DFT results

HSE06 with spin–orbit coupling gives electron carriers in ordered RuAs1.5P0.5 [Pm] a peak thermoelectric power factor per relaxation time at 300 K of 7.8 ×10¹⁰ W/(m K² s), a peak thermoelectric power factor per relaxation time at 600 K of 22 ×10¹⁰ W/(m K² s) and a peak thermoelectric power factor per relaxation time at 900 K of 48 ×10¹⁰ W/(m K² s).
r2SCAN predicts that Zr3Ni4Sb2As2 [I-42m] has a Frohlich constant for electrons of 0.141, an electron-polaron binding energy Eb of 4.2 meV, a polaron effective mass m*p (electron) of 0.46 m_0, an αh of 0.242, a stabilisation energy of the hole polaron of 7.2 meV and an effective mass of the hole polaron of 1.2 m_0.
r2SCAN and r2SCAN+rVV10 predicts that SiSeS [P2_1/c] has an electronic dielectric constant of 4.75, a phonon contribution to the static permittivity of 1.30, a refr. index of 2.18, a double refraction of 0.350, a reflectance in the transparent region below the gap of 0.138 and an electronic polarisability of 9.95 Å³ per formula unit.
r2SCAN with spin–orbit coupling predicts that hole transport in ZnGaON [Pca2_1] has a 300 K Seebeck coefficient when doped to 1e+18 carriers per cubic centimeter of 607 μV/K, a 300 K Seebeck coefficient when doped to 1e+19 carriers per cubic centimeter of 409 μV/K, a 300 K Seebeck coefficient when doped to 1e+20 carriers per cubic centimeter of 218 μV/K and a 300 K Seebeck coefficient when doped to 1e+21 carriers per cubic centimeter of 72 μV/K.
r2SCAN predicts that Bi2SiO5 (bismuth metasilicate) [C2/c] has an rms displacement u_rms of O along [100] at T = 298 K of 0.121 Å, a b-axis RMS displacement of O at 298 K of 0.125 Å and a √⟨u_c²⟩ of O at 298 K of 0.139 Å.
r2SCAN predicts that ZrF4 (zirconium fluoride) [P-1] (calculated at 300 K) has a cubic anharmonic force as a percentage of the harmonic force at classical thermal displacements of 15, a percentage contribution of four-phonon processes to the scattering of heat-carrying phonons of 12 and a percent of lattice heat conduction due to interband phonon tunneling of 20.
r2SCAN gives BaLaGa3O7 [Cmm2] a Frohlich constant for electrons of 2.13, an electron-polaron binding energy Eb of 115 meV, a polaron effective mass m*p (electron) of 0.59 m_0 and an average energy of the polar longitudinal-optic modes of 53 meV.
r2SCAN and r2SCAN+rVV10 predicts that Zn(NH3)CO3 [Pna21] has a static dielectric constant ε0 of 4.8.
r2SCAN+U predicts that CrSnRuO6 [P4_2nm] (calculated at 600 K) has an a-axis lattice thermal conductivity of 9.3 W/(m·K), a phonon thermal conductivity along b of 9.3 W/(m·K) and a κ_lat (c axis) of 12 W/(m·K).
r2SCAN+U gives GaGeMoO6 [P42nm] an average phonon frequency of the Ga atoms of 228 1/cm, an average phonon frequency of the Ge atoms of 269 1/cm, an average phonon frequency of the Mo atoms of 267 1/cm and an average phonon frequency of the O atoms of 493 1/cm.
r2SCAN and r2SCAN+rVV10 predicts that CaAg2SnS4 [I-42m] (remark: signs depend on the cell's orientation) has a r41^ion of 2.17 pm/V and a r63^ion of 0.55 pm/V.
HSE06 gives ZrSnF6 [P2/c] an electronic dielectric constant of 2.95, a refr. index of 1.72, a double refraction of 0.075, a reflectance in the transparent region below the gap of 0.070 and an electronic polarisability of 10.1 Å³ per formula unit.
r2SCAN gives YAsO3 [R3m] (calculated at 300 K) a median free path ℓ of the phonons that carry heat of 58 nm, a median heat-carrier speed of 2.4 km s⁻¹ and a median relaxation time τ of the heat carriers of 19 ps.
HSE06 predicts that LaBiAl2O6 [Imm2] has an electronic dielectric constant of 4.74, a refr. index of 2.18, a double refraction of 0.037, a reflectance in the transparent region below the gap of 0.137 and an electronic polarisability of 14.6 Å³ per formula unit.
r2SCAN predicts that TlTaS3 [Pnma] has a mean on-site force constant Φii of Tl of 24 N/m, a mean on-site force constant Φii of Ta of 234 N/m and a mean on-site force constant Φii of S of 128 N/m.
r2SCAN gives SrAl4O7 [C2/c] a Frohlich constant for electrons of 2.42, an electron-polaron binding energy Eb of 157 meV, a polaron effective mass m*p (electron) of 0.70 m_0, an αh of 7.46 and an average energy of the polar longitudinal-optic modes of 63 meV.
r2SCAN with spin–orbit coupling predicts that hole transport in Li5NCl2 [R-3m] has a peak thermoelectric power factor per relaxation time at 300 K of 12 ×10¹⁰ W/(m K² s), a peak thermoelectric power factor per relaxation time at 600 K of 23 ×10¹⁰ W/(m K² s) and a peak thermoelectric power factor per relaxation time at 900 K of 33 ×10¹⁰ W/(m K² s).
HSE06 with spin–orbit coupling predicts that InGa2Sb3 [Cc] has a number density of carriers of each sign without doping at 300 K of 3.5e+14 cm⁻³, a number density of carriers of each sign without doping at 600 K of 6e+16 cm⁻³ and a number density of carriers of each sign without doping at 900 K of 5.8e+17 cm⁻³.
HSE06 with spin–orbit coupling predicts that electrons in AgZn2AlTe4 [I-42m] has a peak thermoelectric power factor per relaxation time at 300 K of 4.0 ×10¹⁰ W/(m K² s), a peak thermoelectric power factor per relaxation time at 600 K of 15 ×10¹⁰ W/(m K² s) and a peak thermoelectric power factor per relaxation time at 900 K of 31 ×10¹⁰ W/(m K² s).
r2SCAN+U predicts that MgMnSi2O6 [C2/c] (calculated at 300 K) has a median vg of heat-carrying phonons along the direction of lowest κ of 2.4 km s⁻¹ and a τ_median of heat carriers along the axis of smallest κ of 3.7 ps.
r2SCAN gives ThCr2Si2-type BaRu2As2 a bulk resistivity at room temperature of 29.0 micro-ohm cm. When it is measured, the resistivity is 170 μΩ cm (polycrystal, 310 K, DC four-probe).
HSE06 with spin–orbit coupling gives hole transport in RhSbSe [P2_13] a 600 K Seebeck coefficient when doped to 1e+18 carriers per cubic centimeter of 642 μV/K, a 600 K Seebeck coefficient when doped to 1e+19 carriers per cubic centimeter of 445 μV/K, a 600 K Seebeck coefficient when doped to 1e+20 carriers per cubic centimeter of 256 μV/K and a 600 K Seebeck coefficient when doped to 1e+21 carriers per cubic centimeter of 100 μV/K.
r2SCAN predicts that BiB2O4F [P3_2] has a Kurtz–Perry effective second-harmonic generation coefficient dKP of 2.54 pm/V, a largest nonlinear optical coefficient d with fundamental and second harmonic polarised in the same direction of 3.94 pm/V and a Miller's delta of 0.140 pm/V.
r2SCAN and HSE06 gives BaCu(PO4)F [P2_12_12_1] (remark: signs depend on the cell's orientation) a piezoelectric polarisation per unit strain, e14 of 0.06 C/m², a piezoelectric polarisation per unit strain, e25 of 0.15 C/m² and a piezoelectric polarisation per unit strain, e36 of -0.09 C/m².
r2SCAN predicts that Tb3CuSiS7 [P6_3] (calculated at 300 K) has a cubic anharmonic force as a percentage of the harmonic force at classical thermal displacements of 16, a percentage contribution of four-phonon processes to the scattering of heat-carrying phonons of 6 and a percent of lattice heat conduction due to interband phonon tunneling of 9.
r2SCAN+rVV10 and r2SCAN gives BaInAsO [Pmc21] a strongest infrared line wavenumber of 300 1/cm, a maximum IR mode intensity of 493 km/mol, a total IR intensity of 1992 km/mol and a maximum polar LO phonon wavenumber of 517 1/cm.
HSE06 with spin–orbit coupling gives electron carriers in AuInSe2 [I-42m] a 900 K Seebeck coefficient when doped to 1e+18 carriers per cubic centimeter of -570 μV/K, a 900 K Seebeck coefficient when doped to 1e+19 carriers per cubic centimeter of -376 μV/K, a 900 K Seebeck coefficient when doped to 1e+20 carriers per cubic centimeter of -208 μV/K and a 900 K Seebeck coefficient when doped to 1e+21 carriers per cubic centimeter of -88 μV/K.
r2SCAN with spin–orbit coupling gives electron carriers in C2H6N4NaO4P [C2/c] a 900 K Seebeck coefficient when doped to 1e+18 carriers per cubic centimeter of -705 μV/K, a 900 K Seebeck coefficient when doped to 1e+19 carriers per cubic centimeter of -507 μV/K, a 900 K Seebeck coefficient when doped to 1e+20 carriers per cubic centimeter of -310 μV/K and a 900 K Seebeck coefficient when doped to 1e+21 carriers per cubic centimeter of -121 μV/K.
r2SCAN+rVV10 gives BaZn2As2 [Fddd] (calculated at 300 K) a lattice thermal conductivity of 1.9 W/(m·K), a κL (isotopically pure) of 1.9 W/(m·K), a lattice thermal conductivity κL for 100 nm grains of 1.4 W/(m·K), a thermal diffusivity of the lattice of 1.1 mm²/s, an isochoric volumetric heat capacity of 1.67 MJ/(m³ K) and a heat-capacity-weighted anharmonic linewidth (% of frequency) of 3.3.
r2SCAN gives Ca3Ga4O9 [Cmm2] a maximum polar LO phonon wavenumber of 792 1/cm.
r2SCAN+rVV10 and r2SCAN gives Cs2Ba3Cu2Sb2S10 [C2/m] a strongest infrared line wavenumber of 316 1/cm, a maximum IR mode intensity of 654 km/mol, a total IR intensity of 3798 km/mol and a maximum polar LO phonon wavenumber of 421 1/cm.
r2SCAN with spin–orbit coupling predicts that hole transport in NH4LiPO3F (ammonium lithium monofluorophosphate) [P2_1/c] (remark: The holes are so heavy that they may hop rather than move in bands, which the calculation assumes) has a peak thermoelectric power factor per relaxation time at 300 K of 4.6 ×10¹⁰ W/(m K² s), a peak thermoelectric power factor per relaxation time at 600 K of 5.2 ×10¹⁰ W/(m K² s) and a peak thermoelectric power factor per relaxation time at 900 K of 4.9 ×10¹⁰ W/(m K² s).